DFT results

PdRb2F3I (#38) by PBEsol -> formation energy per atom -1.89 eV/atom
Cs3SO4H (#215) by MGGAC -> electron effective mass m* 0.58 m_0
InTi4N2S (#187) by HSE06 -> elastic modulus C33 316.4 GPa, elastic modulus C44 120.5 GPa, Poisson's ratio (Voigt–Reuss–Hill average) 0.221, longitudinal acoustic velocity (polycrystalline average) 7.260 km s⁻¹, transverse sound velocity v_t of the polycrystalline aggregate 4.347 km s⁻¹, elastic Debye temperature θ_D 608.1 K
InCa2 (#62) by PET-OMat-S (machine-learned potential) -> volume 32.5 Å^3/atom; vs experiment: volume = 32.53 Å³/atom (diffraction)
ZrSe2 (#166), keeping the TiSe2 lattice by r2SCAN+D3(BJ) -> density of states N(E) averaged over approximately E_F ± 0.2 eV 0.149 states/eV per atom, mean Fermi speed 4.851 10⁵ m/s
AlCsS2 (#166) by MACE-MPA-0 (machine-learned potential) -> Voigt–Reuss–Hill shear modulus 27.37 GPa, Hill-averaged Young's modulus 69.40 GPa, elastic modulus C11 80.50 GPa, elastic modulus C12 41.52 GPa, elastic modulus C13 20.88 GPa, elastic modulus C33 122.2 GPa
GaCoGe (#62) by PBEsol -> formation energy per atom -0.24 eV/atom
Sn2Ni3Co (#164), biaxial ε_∥ = -2.4%, (0001) plane by r2SCAN+rVV10 -> density of states N(E) averaged over approximately E_F ± 0.2 eV 0.629 states/eV per atom
Co4Cr3 (#139) by PBEsol (remark: doubtful: it relaxed to a cell whose proportions differ from the given one's by over 8%) -> density of states N(E) averaged over approximately E_F ± 0.2 eV 1.484 states/eV per atom, spin polarization around the Fermi energy -25.25 %, maximum local spin moment 1.113 μB
Ba2Cu2Cd2Te5 (C2/m) by r2SCAN+D3(BJ)-ATM -> formation energy per atom -0.93 eV/atom
GaAlFe2Mn4 (#47) by vdW-DF-cx -> spin polarization around the Fermi energy 6.93 %, maximum local spin moment 1.882 μB
spinel Si3N4, uniaxial strain ∥ [110]: +1.6% by PBEsol -> directionally averaged hole effective mass (harmonic mean) 0.752 m_0, ΔE vs. the undeformed cell 3.912 meV atom⁻¹, longitudinal stress in uniaxial tension (+) or compression (−) 9.542 GPa
NbZr5Si4 (#83) by PET-OMAD-S (machine-learned potential) -> volume 17.8 Å^3/atom
half-Heusler LiInGe (F-43m) by r2SCAN -> B_0 51 GPa
BiYO2Te (#11) by MACE-MPA-0 (machine-learned potential) (remark: without LO-TO splitting) -> ω_max(Γ) 447 cm⁻¹
CoRuAcO6 (#149), (10-10) biaxial strain, ε_∥ = -3%, ε_⊥ = 0 by PBEsol -> magnetic moment 0.20 μB/atom
C5Br8F4N2O (#15) by r2SCAN+rVV10 -> volume 19.5 Å^3/atom
Zn4S2SeTe (#40) by HSE06 -> computed VBM–CBM gap 1.66 eV
SnGe2SiSe8 (#81) by r2SCAN -> formation energy per atom -0.38 eV/atom
Fe3Co2Pt4Ni3 (P2/m) by EV93 -> magnetic moment 1.34 μB/atom
Nb2WGe2Si4 (#12), uniaxial strain ∥ [001]: +3%, transverse dimensions constant by LAK -> density of states N(E) averaged over approximately E_F ± 0.2 eV 0.260 states/eV per atom
HgCu5 (#65) by PBEsol -> elastic Debye temperature θ_D 281.6 K
TaCrSr2O6 (#127) by evGW0@r2SCAN (remark: not the ground state) -> computed VBM–CBM gap 1.72 eV
Ag (Fm-3m), -1.5% biaxial strain in the (111) plane by r2SCAN -> average nearest-neighbor distance ⟨d_NN⟩ 2.859 angstrom, minimum distance from Ag to its nearest neighbors 2.859 angstrom
ZnAg2La4Mg (#166), uniaxial strain ∥ [0001]: -0.5% by r2SCAN -> average Poisson strain 0.129 %
CH4N2Se (P21212) by HSE06+D3(BJ) -> electron effective mass m* 1.19 m_0
MgSr4S5 (#139) by TPSS (remark: doubtful: it includes the strain energy of another functional's geometry) -> formation energy per atom -2.04 eV/atom
TiHf3Se5Te3 (#156), uniaxial strain ∥ [1-100]: +0.8% by r2SCAN+D3(BJ) -> ΔE vs. the undeformed cell 0.521 meV atom⁻¹, longitudinal stress in uniaxial tension (+) or compression (−) 0.797 GPa
Bi2Se2Te (#160), biaxial ε_∥ = +1%, (0001) plane by GW (G0W0 from PBE) -> computed VBM–CBM gap 0.61 eV; vs experiment: unstrained Bi2Se2Te (alloy, R-3m): band gap = 0.25 eV (ARPES at 10-80 K)
IrRuLaAsP (#21) by PBEsol -> density of states N(E) averaged over approximately E_F ± 0.4 eV 0.522 states/eV per atom, Γ-point frequency of the computational cell's topmost phonon branch 369.5 cm⁻¹, relative energy E_rel (reference: C2221 ordering) 7.826 meV atom⁻¹
HfSSe (#3) by HSE06+D3(BJ) -> computed direct band gap 2.788 eV
PtNi5TaTi (#25) by PET-OMat-S (machine-learned potential) -> formation energy per atom -0.44 eV/atom